{"compound": "Ti2Mo", "space_group": "I4/mmm", "method": "r2SCAN+SOC", "cell volume per atom [A^3/atom]": 16.4}
{"compound": "Ca1 O4 Ti2", "space_group": "Cmcm", "method": "MACE-MPA-0 (machine-learned potential)", "cell volume per atom [A^3/atom]": 11.0, "lab value": "volume 10.87 Å³/atom (diffraction)"}
{"compound": "Cr1 V5", "space_group": "P4/mmm", "method": "DFT (r2SCAN)", "cell volume per atom [A^3/atom]": 12.9}
{"compound": "Ga2Al5As2Sb5", "space_group": "R3m", "method": "Hartree-Fock", "cell volume per atom [A^3/atom]": 28.4}
{"compound": "Ga1 Mo1 N2", "space_group": "P3m1", "method": "DFT (LDA)", "cell volume per atom [A^3/atom]": 11.3}
{"compound": "C1 Ga2 N1 Ti4", "space_group": "P3̄m1", "method": "DFT (r2SCAN)", "cell volume per atom [A^3/atom]": 13.3}
{"compound": "Hf2Cr3Mn", "space_group": "R-3m", "system": "+3.6% uniaxial strain along [11-20]", "method": "hybrid DFT (HSE06)", "cell volume per atom [A^3/atom]": 14.3}
{"compound": "Sr4Zn", "space_group": "I4/mmm", "method": "PET-OMAD-S (machine-learned potential)", "cell volume per atom [A^3/atom]": 41.8}
{"compound": "Au2 Cd2 Mg1 Y1", "space_group": "P3̄m1", "method": "AM05", "cell volume per atom [A^3/atom]": 20.6}
{"compound": "Zn3NCl2I", "space_group": "Pm", "method": "rVV10", "cell volume per atom [A^3/atom]": 22.1}
{"compound": "Heusler TiCo₂Ga", "system": "+1.5% isotropic strain within the (001) plane", "method": "DFT (LDA)", "cell volume per atom [A^3/atom]": 11.6, "lab value": "unstrained TiCo2Ga (Fm-3m): volume 12.47 Å³/atom (diffraction)"}
{"compound": "CaPtZn2", "space_group": "P4/mmm", "method": "optPBE-vdW", "cell volume per atom [A^3/atom]": 18.8}
{"compound": "Cd3 S2 Se1", "space_group": "C2/c", "method": "DFT (r2SCAN)", "cell volume per atom [A^3/atom]": 21.2}
{"compound": "Ga2 In2 N3 Sb1", "space_group": "R3m", "system": "16 GPa", "method": "DFT (r2SCAN)", "cell volume per atom [A^3/atom]": 15.1}
{"compound": "InGa7Se6S2", "space_group": "P3m1", "system": "+1% uniaxial strain along [11-20]", "method": "HSE06+D3(BJ)", "cell volume per atom [A^3/atom]": 23.5}
{"compound": "Nb1 O1", "space_group": "Pm3̄m", "system": "ε_[111] = +1%, uniaxial", "method": "DFT (LDA)", "cell volume per atom [A^3/atom]": 12.1, "lab value": "unstrained Nb1 O1 (Pm-3m): volume 12.44 Å³/atom (diffraction)"}